DFT results

[LDA] zinc-blende mercury selenide (F-43m, No. 216), +2.4% biaxial strain in the (001) plane: strain energy = 3.546 meV/atom, half-trace of the in-plane stress tensor (compression negative) = 0.864 GPa
[MACE-MPA-0 (machine-learned potential)] Al4GeO8 (C2/m): volume = 10 Å³/atom
[r2SCAN] anti-CdCl2-type cesium oxide, -0.75% biaxial strain in the (0001) plane: volume = 34 Å³/atom; vs observed: unstrained Cs2O (R-3m): volume 33.10 Å³/atom (diffraction)
[MS2] InP (P-6m2): electronic DOS in a window of about ±0.2 eV centered on the Fermi energy = 0.444 states/eV per atom, Fermi-surface average of vF = 8.676 10⁵ m/s, relative energy vs. the wurtzite polymorph = 415.7 meV/atom
[LDA] MoSeTe (R3m, No. 160), +1% biaxial strain in the (0001) plane: volume = 22 Å³/atom
[PET-MAD-S 1.6+D3(BJ) (machine-learned potential)] TiSiC2 (R3m, No. 160): lowest zone-centre optic mode frequency (negative when imaginary) = 197.6 cm-1
[revPBE] magnesium zinc selenide Mg3ZnSe4 (Cmmm, No. 65): effective mass of electrons = 0.25 mₑ
[PBE] Heusler Co2FeGe (Fm-3m, No. 225): net spin moment = 1.4 Bohr magnetons per atom; vs observed: saturation moment per atom 1.385 μB (full-Heusler)
[HSE06@PBE] Sr4As2O (I4/mmm, No. 139): calculated smallest direct gap = 1.995 eV
[Tersoff (force field)] GeSi7 (Amm2), -1% biaxial strain in the (100) plane: volume = 20 Å³/atom
[PET-OMat-S (machine-learned potential)] Cu3AsSe3S (R3m, No. 160): formation energy from the elements = 0.0 eV atom⁻¹
[r²SCAN+rVV10] Mo4SSe3Te4 (Pm, No. 6): formation energy from the elements = -0.5 eV atom⁻¹
[PBEsol] CrRuAs2 (Pmc21), on the lattice of CrFeAs2: net spin moment = 0.5 Bohr magnetons per atom
[rev-vdW-DF2] lithium bromide (I4/mmm, No. 139) (remark: without LO-TO splitting): highest Γ-point phonon frequency = 257 cm-1; vs observed: LiBr (Fm-3m): highest zone-centre phonon 170 cm⁻¹ (film, far-infrared transmission)
[PBE0] cotunnite-type thorium dioxide: calculated smallest direct gap = 5.826 eV; vs observed: ThO2 (fluorite (cubic), Fm-3m): band gap 5.4 eV (single crystal, spectroscopic ellipsometry)
[PBE] antimony trisulfide, nanosheet: calculated smallest direct gap = 1.379 eV